Pd$_{2}$Sn$_{3}$ [P$\bar{3}$m1] was studied in HSE06, where its calculated band gap equals 0.00 eV. Cd$_{3}$MgS$_{4}$ [P$\bar{4}$3m] was studied in PBEsol, where its calculated band gap equals 1.55 eV. Nb$_{3}$S$_{8}$W [R3m] was studied in r2SCAN+D3(BJ), where its calculated band gap equals 0.00 eV. Within rev-vdW-DF2, NSeTa [R$\bar{3}$m] is found to have a calculated band gap of 0.00 eV. Within HSE06, Al$_{2}$InN$_{3}$ [P$\bar{3}$m1] (+2% uniaxial strain parallel to [1$\bar{1}$00]) is found to have a calculated band gap of 3.69 eV. Within LDA, CaPbSr$_{2}$Te$_{4}$ [P2/m] (+1.5% [001] uniaxial strain, lateral dimensions fixed) is found to have a calculated band gap of 1.94 eV. Within vdW-DF3-opt2, O$_{4}$SiSr$_{2}$ [I4/mmm] is found to have a calculated band gap of 4.19 eV. MgY4Se7 [Cm] (+3% uniaxial strain along [010], other dimensions held) was studied in PBEsol, where its calculated band gap equals 0.69 eV. CuAgAl2C2O2Cl8 [P1] (-0.75% uniaxial strain along [010]) was studied in DD-RSH-CAM, where its calculated band gap equals 8.35 eV. Within HSE06, BaIn2H2 [P-3m1] is found to have a calculated band gap of 0.00 eV. MgS$_{4}$Zn$_{3}$ [P$\bar{4}$3m] (fixed Zn$_{3}$CdS$_{4}$ cell) was studied in r²SCAN, where its calculated band gap equals 2.81 eV. Experiment gives Zn0.75Mg0.25S (alloy, P63mc) a band gap of 3.95 eV (film, 300 K, optical transmission). HfFeIrIn [F-43m] (-1.2% biaxial strain in the (110) plane) was studied in r²SCAN, where its calculated band gap equals 0.00 eV. BeBrI3Na2 [Cm] (keeping the BeAg2I3Br lattice) was studied in HSE06, where its calculated band gap equals 4.85 eV. ClI$_{2}$Rb$_{3}$ [Cmcm] was studied in HSE06, where its calculated band gap equals 4.82 eV. chalcopyrite AgAlS$_{2}$ (+2% uniaxial strain parallel to [001]) was studied in DD-PBE0, where its calculated band gap equals 3.37 eV. Experiment gives unstrained AgAlS2 (I-42d) a band gap of 3.13 eV (single crystal, room-temperature gap). CCdN$_{2}$ [R$\bar{3}$m] was studied in DD-RSH-CAM, where its calculated band gap equals 4.39 eV.